First-principles data

| compound | symmetry | case | method | remark | result | experimental value |
|---|---|---|---|---|---|---|
| Ba3As (barium arsenide) | R-3m, no. 166 | (11-20) surface plane, 9.2 Å thin film | DFT-PBEsol | - | γ_surf 0.43 J/m² | - |
| Ga7As5Sb2 | Cm, no. 8 | neutral arsenic antisite on the gallium site (As_Ga) (site 2 of 7), 42 atoms per supercell | vdW-DF | - | calculated gap between the highest occupied and lowest unoccupied levels 0.000 eV | - |
| La4PoTe3 | Pm-3m, no. 221 | polonium-site tin (Sn_Po), 1 out of 4 | DFT (r2SCAN) | doubtful | substitution energy E_sub 0.58 eV | - |
| TaMn2Si (tantalum manganese silicide) | Fm-3m, no. 225 | neutral silicon monovacancy (V_Si), 32-atom supercell, elemental reference states | MACE-MPA-0 (machine-learned potential) | - | formation energy E_f 4.98 eV | - |
| niobium(IV) fluoride | I4/mmm, no. 139 | - | PBEsol+DMFT | - | largest local d moment surviving at long times in the paramagnet 0.944 μB; max. d-shell μ_inst 1.354 μB | - |
| MoSeTe | P6_3mc, no. 186 | sheet, 1 monolayer | GW (G₀W₀@HSE06) | - | calculated smallest direct gap 2.196 eV | - |
| Ca4ZnO5 (calcium zinc oxide) | I4, no. 79 | (100) surface plane, 11.0 Å thin film | DFT (LDA) | doubtful: it includes the strain energy of another functional's geometry | γ_surf 1.12 J/m² | - |
| Si4Ge3Sn | Cmm2, no. 35 | neutral silicon monovacancy (V_Si) (next to 2 Ge and 2 Si), 32 atoms per supercell | hybrid DFT (HSE06) | - | calculated gap between the highest occupied and lowest unoccupied levels 0.000 eV | - |
| intermetallic CeNi2Al3 | P6/mmm, no. 191 | - | MS1 | doubtful: the result may have an error that comes from the set-up or the analysis | density of states N(E) averaged over approximately EF ± 0.4 eV 1.121 states/eV per atom | - |
| LaC8 (lanthanum carbide) | P6/mmm, no. 191 | (10-11) surface plane, 9.5 Å thin film | hybrid DFT (HSE06) | - | WF 1.74 eV | - |
| LiBr | F-43m | I substituting for Br, 1 in 27 | DFT (r2SCAN) | - | substitution energy E_sub 0.72 eV | - |
| h-yttrium indate | - | indium-site arsenic (As_In), 1 out of 6 | RS-DDH | - | calculated maximum bandgap in the neighbourhood of the Fermi energy 3.265 eV; calculated gap between the highest occupied and lowest unoccupied levels 3.265 eV | undoped YInO3 (P63cm): band gap = 3.8 eV (powder, diffuse reflectance edge) |
| ZnIn2S4 | - | sheet | DFT-PBEsol | doubtful | electron affinity χ 4.26 eV | - |
| BaSe2O5 | C2/c | sheet, 2 layers | r2SCAN+rVV10 | - | calculated smallest direct gap 3.719 eV | - |
| β-gallium monoselenide | P6_3/mmc, no. 194 | selenium-site tantalum (Ta_Se), 1 out of 16 | DFT (LDA) | doubtful: the moment doesn't fit the electron count, so bands are partly filled on this k-mesh | total spin magnetic moment of the cell 0.528 μB; highest spin moment of any atom 0.232 μB | - |
| In3B3P5As | P3m1, no. 156 | indium-site germanium (Ge_In) (site 2 of 3), 1 out of 9 | DFT (r2SCAN) | - | substitution energy E_sub 0.51 eV | - |
| Cs2Zn3S4 (cesium zinc sulfide) | Ibam, no. 72 | neutral sulfur monovacancy (V_S), 36-atom supercell, elemental reference states | DFT (r2SCAN) | - | formation energy E_f 3.53 eV | - |
| MgYPt4Al2 | R-3m | - | PET-OMat-S (machine-learned potential) | - | volume per atom 17.2 A^3/atom | - |
| rock-salt stannous selenide | - | selenium-site silicon (Si_Se), 1 out of 16 | hybrid DFT (HSE06) | - | calculated gap between the highest occupied and lowest unoccupied levels 0.000 eV | - |
| Cd4ZnS4Se | Cm | neutral Se-on-Cd antisite (site 3 of 4), 30-atom cell, from the pure elements | DFT-PBEsol | - | formation energy E_f 2.78 eV | - |
| Ba2PtGa | R3m | (11-20) surface, 9.0 Å film | rev-vdW-DF2 | doubtful: it includes the strain energy of another functional's geometry | γ_surf 0.53 J/m² | - |
| (10-11)-oriented intermetallic Au7Ag6 surface | R-3m, no. 166 | 9.3 Å thin film | DFT (r2SCAN) | - | γ_surf 0.86 J/m² | - |
| WS2O | P6/mmm, no. 191 | - | PET-MAD-S 1.6 (machine-learned potential) | - | Voigt–Reuss–Hill shear modulus 66.51 GPa; isotropic Young's modulus in the Voigt–Reuss–Hill (VRH) scheme 165.3 GPa; elastic constant C11 199.8 GPa; elastic constant C12 56.10 GPa; elastic constant C13 18.04 GPa; elastic constant C33 410.0 GPa | - |
| HfSnS2Te2 | P3m1, no. 156 | neutral tin monovacancy (V_Sn) (next to 6 S), 36-atom supercell, elemental reference states | r2SCAN+D3(BJ) | doubtful: it includes the strain energy of another functional's geometry | formation energy E_f 6.53 eV | - |
| Tl2LaInO4 (thallium lanthanum indium oxide) | P2/m, no. 10 | - | hybrid DFT (HSE06) | - | volume per atom 17.4 A^3/atom | - |
| VHfTaC3 (vanadium hafnium tantalum carbide) | P3m1, no. 156 | neutral hafnium monovacancy (v_Hf) (site 1 of 2), 48 atoms per supercell | DFT (r2SCAN) | - | mean outward displacement of first-shell atoms from the defect site 0.038 angstrom; largest displacement of a host atom 0.188 angstrom | - |
| potassium hexabromoiridate | Fm-3m, no. 225 | neutral iridium monovacancy (V_Ir), 36-atom supercell, elemental reference states | MS-B86bl | doubtful: it includes the strain energy of another functional's geometry | formation energy E_f 4.64 eV | - |
| SnS | P21/m | P substituting for S, 1 in 16 | hybrid DFT (HSE06) | doubtful: it includes the strain energy of another functional's geometry | substitution energy E_sub 1.65 eV | - |
| Hf3Zr3Co4Si6 (hafnium zirconium cobalt silicide) | Amm2, no. 38 | cobalt-site iron (Fe_Co) (site 2 of 2), 1 out of 12 | hybrid DFT (HSE06) | - | density of states N(E) averaged over approximately EF ± 0.4 eV 0.509 states/eV per atom | - |
| MgTiNb2O8 | C2 | neutral Nb vacancy (4-fold site), 24-atom cell | DFT-PBEsol | - | total spin magnetic moment of the cell 5 μB; highest spin moment of any atom 1.018 μB | - |
| Cu4ZrSnS6 | Cm | - | hybrid DFT (HSE06) | - | calculated VBM–CBM gap 1.05 eV | - |
| (110)-oriented HfSnS3Se surface | Imm2, no. 44 | 10.4 Å thin film | HSE12s | - | calculated VBM–CBM gap 1.70 eV | - |